Calculated properties

GGA-PBEsol run on L12 LaPd3 in Pm-3m finished: ρ(300 K) = 7.4 μΩ·cm
GGA-PBEsol run on ditantalum silicide in I4/mcm, at 12 GPa finished: ρ(300 K) = 32.7 μΩ·cm; vs expt.: Ta2Si (I4/mcm) at ambient pressure: resistivity 124 μΩ cm (293 K)
r²SCAN run on titanium in Fm-3m, at 4 GPa finished: ρ(300 K) = 36.2 μΩ·cm; vs expt.: Ti (hcp, P63/mmc) at ambient pressure: resistivity 40 μΩ cm (298 K)
GGA-PBEsol run on Heusler ZrCu2Al finished: ρ(300 K) = 18.0 μΩ·cm
r²SCAN run on NbMoN in P3m1 finished: ρ(300 K) = 39.3 μΩ·cm
GGA-PBEsol run on W3Mo in P4/mmm finished: ρ(300 K) = 5.3 μΩ·cm
r²SCAN run on Zr2CB in P-3m1, on the lattice of Zr2CN finished: ρ(300 K) = 24.6 μΩ·cm
GGA-PBEsol run on lutetium dihydride in Fm-3m, on the lattice of ScH2 finished: ρ(300 K) = 9.4 μΩ·cm; vs expt.: unstrained LuH2 (cubic fluorite, Fm-3m): resistivity 9.3 μΩ cm (295 K, four-probe resistivity)
r²SCAN run on ZrB2 in P6/mmm, on the lattice of TiB2 finished: ρ(300 K) = 2.7 μΩ·cm; vs expt.: unstrained ZrB2 (hexagonal, P6/mmm): resistivity 9.2 μΩ cm
GGA-PBEsol run on Ti2Mo2CN in I-4m2 finished: ρ(300 K) = 78.8 μΩ·cm
r²SCAN run on TaWMo2 in Fm-3m finished: ρ(300 K) = 4.6 μΩ·cm
r²SCAN run on NaAu2 in P6/mmm finished: ρ(300 K) = 4.3 μΩ·cm
GGA-PBEsol run on B2 PdCu in Pm-3m, +3% biaxial strain in the (110) plane, other dimensions held finished: ρ(300 K) = 5.4 μΩ·cm; vs expt.: unstrained PdCu (Pm-3m): resistivity 5.48 μΩ cm (polycrystal, 295 K, resistometry)
GGA-PBEsol run on indium monotelluride in Fm-3m, at 4 GPa finished: ρ(300 K) = 12.2 μΩ·cm
r²SCAN run on 211 MAX phase Ti2AlC finished: ρ(300 K) = 11.1 μΩ·cm; vs expt.: resistivity 36 μΩ cm (211 MAX phase, 300 K)
GGA-PBEsol run on L12 TaCo3, +1% uniaxial strain along [001] finished: ρ(300 K) = 11.7 μΩ·cm
r²SCAN run on ZrNbN2 in P-6m2 finished: ρ(300 K) = 33.9 μΩ·cm
GGA-PBEsol run on Ti2AlN in P63/mmc finished: ρ(300 K) = 18.1 μΩ·cm; vs expt.: resistivity 34.3 μΩ cm (211 MAX phase, 300 K, sample b, residual resistivity ratio 2.8)
GGA-PBEsol run on NaAlSi in P4/nmm (remark: doubtful) finished: ρ(300 K) = 94.0 μΩ·cm; vs expt.: resistivity 1660 μΩ cm (tetragonal anti-PbFCl type, in the basal plane, 300 K, electrical transport)
r²SCAN run on C15 LaRh2, on the lattice of LaPt2 finished: ρ(300 K) = 34.4 μΩ·cm
GGA-PBEsol run on Hf2ZrC2N in P3m1 finished: ρ(300 K) = 10.8 μΩ·cm
r²SCAN run on fluorite-type niobium dihydride in Fm-3m, +2.4% uniaxial strain along [001], other dimensions held finished: ρ(300 K) = 14.8 μΩ·cm
GGA-PBEsol run on 3R-calcium disilicide finished: ρ(300 K) = 34.9 μΩ·cm; vs expt.: resistivity 33.2 μΩ cm (3-layer polytype, polycrystal, 273 K)
r²SCAN run on Ti2NbCN2 in P3m1 finished: ρ(300 K) = 31.7 μΩ·cm
GGA-PBEsol run on copper in Fm-3m finished: ρ(300 K) = 1.7 μΩ·cm; vs expt.: resistivity 1.72 μΩ cm (bulk)
r²SCAN run on IrRhAl2 in P4/mmm finished: ρ(300 K) = 5.5 μΩ·cm
r²SCAN run on hexagonal tungsten carbide in P-6m2, -2.4% uniaxial strain along [0001] finished: ρ(300 K) = 11.4 μΩ·cm; vs expt.: unstrained WC (δ-WC, hexagonal, P-6m2): resistivity 20 μΩ cm
r²SCAN run on B1 zirconium carbide, at 2 GPa finished: ρ(300 K) = 17.5 μΩ·cm; vs expt.: ZrC (Fm-3m) at ambient pressure: resistivity 68 μΩ cm
r²SCAN run on hcp Y in P63/mmc finished: ρ(300 K) = 60.7 μΩ·cm; vs expt.: resistivity 59.5 μΩ cm
r²SCAN run on face-centered cubic silver, at 5 GPa finished: ρ(300 K) = 1.5 μΩ·cm; vs expt.: Ag (fcc, Fm-3m) at ambient pressure: resistivity 1.61 μΩ cm (298 K)
GGA-PBEsol run on NiAs-type AuSn finished: ρ(300 K) = 11.0 μΩ·cm; vs expt.: resistivity 11.1 μΩ cm (298 K)
r²SCAN run on gamma-titanium aluminide in P4/mmm, +3% biaxial strain in the (001) plane, other dimensions held finished: ρ(300 K) = 20.3 μΩ·cm; vs expt.: unstrained TiAl (phase not stated): resistivity 48.5 μΩ cm (fused sample)